Simulation summary

TaNbVN3 in P3m1, No. 156, neutral vacancy on the vanadium sublattice, cell size N_atoms = 24 / LAK / density of states within about 0.4 eV of the Fermi level 0.284 states/eV per atom / spin polarisation near the Fermi level 48.94 % / net spin moment of the cell 1.455 μB / largest spin moment on one atom 0.616 μB
Bi2InSbS2Te4 in Pm, No. 6, 2D slab, 2 layers thick / PBE+D3(BJ) (remark: doubtful) / hole mass (harmonic mean over directions) 0.424 m_e
ordered Na0.5Li0.5TaO3 in R3, No. 146 / DFT (PBEsol) / mean electron mass 2.48 electron masses
NaZnP in P4/nmm, No. 129, (1 0 0)-oriented surface, 12.0 Å slab / PBE+D3(BJ) / ionization potential 3.7 eV
MgAu2PbSn2 in R3m, Ge substituting for Sn (3-fold site), 7.14% Ge / DFT (PBEsol) / density of states within about 0.4 eV of the Fermi level 0.390 states/eV per atom
Zr3NbC4 in R-3m, No. 166, N on the C site (next to 6 Zr), 1-in-16 replacement / PET-MAD-S 1.6 (machine-learned potential) / substitution energy -2.3 eV
PdIr in R-3m, No. 166, (10-11)-oriented surface, 7.1 Å slab / DFT (PBEsol) / density of states within about 0.2 eV of the Fermi level 1.361 states/eV per atom
SnGe2S3 in P3m1, No. 156, neutral vacancy on the Ge sublattice (site 2 of 2), 24 atoms per supercell, pure elements as reference / DFT-LDA / defect formation energy 0.7 eV
ordered Hf0.75Ti0.25N in Pm-3m, No. 221, neutral vacancy on the N sublattice (next to 4 Hf and 2 Ti), cell size N_atoms = 32 / r2SCAN meta-GGA / mean outward shift of the defect site's first shell of neighbours -0.006 Å / largest shift of a host atom 0.025 Å
Ti2Co2NiSi4 in P3m1, No. 156 / DFT (PBEsol) / volume 14 Å³ per atom
Sn2GeS2Se4 in Cm, No. 8, 2D slab, 1L / PBE+D3(BJ) (remark: doubtful) / ionization potential 5.7 eV
SrCd2P2, (0001)-oriented film, thickness t ≈ 15 Å (ordered-cell indices) / GLLB-SC / theoretical band gap 1.6 eV
SnGeSe2 in R3m, (11-20) surface, 8.2 Å film / r2SCAN meta-GGA (remark: doubtful: it includes the strain energy of another functional's geometry) / surface energy 0.2 J/m²
chromium, (001)-oriented film, ca. 10 Å thick, outermost chromium exchanged for iron / WC (remark: doubtful) / net moment 0.5 μB per atom
AuInSe2 in R3m, No. 160, (11-20)-oriented surface, 8.6 Å slab / DFT (PBE) (remark: doubtful: it includes the strain energy of another functional's geometry) / surface energy 0.1 J/m²
hexagonal Mn3Sn in P6_3/mmc, No. 194 / DFT (PBEsol) / density of states within about 0.4 eV of the Fermi level 1.272 states/eV per atom / spin polarisation near the Fermi level 30.04 % / largest spin moment on one atom 1.635 μB [expt.: ordered moment 3 μB (hexagonal, AB-stacked breathing kagome, for Mn, neutron diffraction)]
PtBiSb in R3, No. 146 / SevenNet-l3i5 (machine-learned potential) / energy of formation -0.3 eV per atom
GST124 in R3m, No. 160, P on the Te site (next to 3 Sb), 1-in-16 replacement / r²SCAN+rVV10 / substitution energy 0.6 eV
SnPbSi4Ge6 in Cm, No. 8 / SevenNet-0 (machine-learned potential) / energy of formation 0.1 eV per atom
ordered Zr0.5Ti0.5Si in Pmn2_1, No. 31, (1 0 0)-oriented surface, 7.4 Å slab / DFT (PBE) / density of states within about 0.2 eV of the Fermi level 0.583 states/eV per atom
Hf2NbTi2C5 in Imm2, No. 44 / r2SCAN meta-GGA / lattice constant a 3.174 Å / lattice constant b 4.496 Å / lattice constant c 15.86 Å / density 8.890 g/cm³ / mean distance to the nearest neighbour 2.215 Å / mean distance from Ti to its 6 nearest neighbours 2.218 Å
IrPtSi2 in P2_1/m, No. 11 / PW91 / density of states within about 0.4 eV of the Fermi level 0.162 states/eV per atom
cubic Heusler Mn3Ge in Fm-3m, (110) surface, 8.0 Å film / DFT (PBEsol) / work function 4.7 eV
BiSbTe3 in P2_1/m, No. 11, 2D slab, 2 layers thick / PBE+D3(BJ) / ionization potential 4.8 eV
Hf3Rh3Si2Ge in P3, No. 143, Ga on the Si site (next to 3 Hf and 6 Rh), 1-in-6 replacement / DFT-LDA / density of states within about 0.4 eV of the Fermi level 0.564 states/eV per atom
Sr4Bi3 in I-43d, No. 220, neutral vacancy on the Bi sublattice, bismuth-rich, 28 atoms/cell / DFT (PBEsol) (remark: doubtful: it includes the strain energy of another functional's geometry) / defect formation energy 1.1 eV
TiSiGe in F222, No. 22, (1 1 0)-oriented surface, 6.4 Å slab / DFT (PBE) / density of states within about 0.2 eV of the Fermi level 0.485 states/eV per atom
güggenite (MgCu2O3), (0 1 0)-oriented surface, 9.5 Å slab / DFT (PBE) (remark: doubtful) / spin polarisation near the Fermi level -7.69 %
ordered LiGa0.5Al0.5O2 in C2/m, No. 12 / r2SCAN meta-GGA / theoretical smallest direct gap 5.848 eV
alpha-zirconium, neutral Zr interstitial, 36 atoms per supercell, pure elements as reference / PET-MAD-S 1.6 (machine-learned potential) / defect formation energy 4.0 eV
SnPbGeSiO8 in P2 / DFT (PBEsol) / volume 11 Å³ per atom
RbAlHf2SO5 in Pmmm, No. 47 / SevenNet-l3i5+D3(BJ) (machine-learned potential) / shear modulus (Hill average) 69.18 GPa / Young's modulus (Hill average) 176.6 GPa / highest zone-centre vibration of the computed cell 782.6 cm⁻¹ / Poisson's ratio (Hill average) 0.276 / longitudinal speed of sound in a polycrystal 6.139 km/s / transverse speed of sound in a polycrystal 3.414 km/s